First-principles data

| Compound | Space group | System | Method | Remark | Result | lab value |
|---|---|---|---|---|---|---|
| NbPt2 | Immm | (110) surface, 9.1 Å film | r2SCAN | - | calculated band gap 0.0 eV | - |
| Cd<sub>2</sub>ZnS<sub>3</sub> | C2 | - | PBEsol | - | heat of formation -0.7 eV atom⁻¹ | - |
| Na<sub>2</sub>MnCl<sub>4</sub> | Pbam | - | PBEsol | - | maximum local spin moment 4.298 μB | - |
| L12 Ni3Fe | Pm-3m | (111) surface, 4.1 Å film | PBE | - | magnetic moment 1.2 μ_B/atom | - |
| ZrCuSiAs | P4/nmm | Ga<sub>Si</sub>, doped with 25% gallium | PBEsol | - | length of lattice vector a 3.656 angstrom; cell parameter along the c axis 9.477 angstrom; avg. dopant–NN distance (8 neighbors) 2.718 angstrom; relative change in mean atomic volume 0.536 % | - |
| IrNiSi2 | Pmm2 | - | LDA | doubtful: it includes the strain energy of another functional's geometry | heat of formation -0.6 eV atom⁻¹ | - |
| MoO<sub>3</sub>-II | P2<sub>1</sub>/m | ultrathin sheet, 1-layer-thick film | HSE06@PBE | - | calculated E<sub>g</sub>^dir 4.153 eV | MoO3 (orthorhombic alpha-MoO3, Pnma): smallest direct gap 3.2 eV (nanostructure, diffuse reflectance spectroscopy) |
| HfZr | P-6m2 | (11-20) surface, 12.9 Å film | r2SCAN+rVV10 | - | WF 3.2 eV | - |
| Pt2CuAl2 | P3m1 | Ru substituting for Pt (next to 5 Al, 3 Cu and 3 Pt), 1 in 12 | LDA | - | DOS within ~0.4 eV of E<sub>F</sub> 0.438 states/eV per atom | - |
| BaAg2HfO4 | C2/m | (010) surface, 8.5 Å film | PBEsol | - | mean NN distance 2.080 angstrom; separation of the film's two opposite outermost atomic planes 7.572 angstrom; closest atom–atom distance 1.928 angstrom | - |
| Al<sub>5</sub>GaAs<sub>2</sub>Sb<sub>4</sub> | C2 | As<sub>Al</sub><sup>×</sup> (site 2 of 5), calculated in a cell of 36 atoms | PBE | - | calculated energy gap between occupied and unoccupied states 0.000 eV | - |
| IrCuAl<sub>2</sub> | Pmmm | (100) biaxial strain, ε<sub>∥</sub> = -3% | PBE | - | DOS within ~0.4 eV of E<sub>F</sub> 0.331 states/eV per atom | - |
| Co | Fd-3m | (001) surface, thickness t = 6.0 Å | SevenNet-0 (machine-learned potential) | - | E<sub>surf</sub> 2.3 J m-2 | Co (Fm-3m): mean surface energy 2.282 J/m² (high temperature, near melting point) |
| NbWO<sub>4</sub> | P-6m2 | V<sub>Nb</sub><sup>×</sup>, calculated in a cell of 24 atoms | BLYP | doubtful | DOS within ~0.4 eV of E<sub>F</sub> 0.176 states/eV per atom | - |
| SnPtTe<sub>4</sub> | Imma | - | PET-MAD-S 1.6 (machine-learned potential) | without LO-TO splitting | maximum zone-center phonon frequency (no LO-TO splitting) 171 cm-1 | - |
| MgFeF4 | Cmmm | (100) surface, 10.0 Å film | HSEsol | - | magnetic moment 0.7 μ_B/atom | - |
| Ti<sub>2</sub>TaNi<sub>6</sub>Pt<sub>3</sub> | Pmm2 | - | r2SCAN | - | DOS within ~0.4 eV of E<sub>F</sub> 0.566 states/eV per atom | - |
| In8Te4SeS3 | - | sheet | PET-OMat-S (machine-learned potential) | doubtful: the cell and its end members may not have kept one structure | E<sub>mix</sub> (reference: In<sub>2</sub>TeSe and In<sub>2</sub>TeS sheets of the same type) -0.358 meV/atom | - |
| AlGaI<sub>6</sub>O<sub>18</sub> | P3 | - | PBEsol | - | average high-frequency dielectric constant 4.512; static refractive index n(0) averaged over directions 2.124; optical birefringence (extraordinary minus ordinary) -0.082 | - |
| BiSb3Te6 | Cm | sheet, 1 layer | PBEsol+D3 | - | electron affinity χ 4.2 eV | - |
| SrCu<sub>2</sub>Ge<sub>2</sub> | I4/mmm | V<sub>Ge</sub><sup>×</sup>, 25-atom simulation cell, with respect to the elemental phases | PBEsol | - | formation energy 2.0 eV | - |
| LaBi2Pb | P4/mmm | - | MACE-MPA-0 (machine-learned potential) | - | compression modulus 50 GPa | - |
| 1T-HfSe<sub>2</sub> | - | ultrathin sheet, 1-layer-thick film | HSE06 | - | calculated band gap 1.2 eV | bulk HfSe2 (1T octahedral layered, P-3m1): band gap 1.13 eV |
| VMoNi<sub>4</sub> | C2/m | - | PBE | - | closest atom–atom distance 2.530 angstrom | - |
| Ga<sub>4</sub>SbAs<sub>3</sub> | P-43m | S<sub>As</sub>, doped with 16.7% sulfur | PBEsol | doubtful: the k-mesh, or the interpolation on it, may be too coarse | avg. dopant–NN distance (4 neighbors) 2.511 angstrom | - |
| MgZnSe<sub>2</sub> | P3m1 | P<sub>Se</sub> (next to 1 Mg and 3 Zn), biaxial ε<sub>∥</sub> = -0.8% on (0001), doping level 1/18 | RPBE | doubtful: it includes the strain energy of another functional's geometry | energy of substitution 2.1 eV | - |
| WGe<sub>2</sub> | I4/mmm | (100) surface, thickness t = 8.4 Å | optB86b-vdW | - | DOS within ~0.2 eV of E<sub>F</sub> 0.536 states/eV per atom | - |
| GeSiO<sub>4</sub> | C222<sub>1</sub> | (110) surface, thickness t = 5.0 Å | PW91 | - | E<sub>vac</sub> − E<sub>VBM</sub> 8.3 eV | - |
| RuNiSi<sub>2</sub> | Pmn2<sub>1</sub> | (100) surface, thickness t = 4.5 Å | r2SCAN+rVV10 | doubtful: it includes the strain energy of another functional's geometry | E<sub>surf</sub> 2.4 J m-2 | - |
| hexagonal CdS | - | Au<sub>Cd</sub>, substitution level 1/18 | PBEsol | doubtful | net spin magnetization integrated over the cell 0.253 μB; maximum local spin moment 0.057 μB | - |
| TiMoCS | P-6m2 | (11-20) surface, thickness t = 4.8 Å | PBE | - | mean NN distance 2.155 angstrom; separation of the film's two opposite outermost atomic planes 6.010 angstrom; closest atom–atom distance 2.035 angstrom | - |
| SiSeS | Pban | Br<sub>Se</sub>, substitution level 1/16 | PBE+D3(BJ) | - | energy of substitution 0.7 eV | - |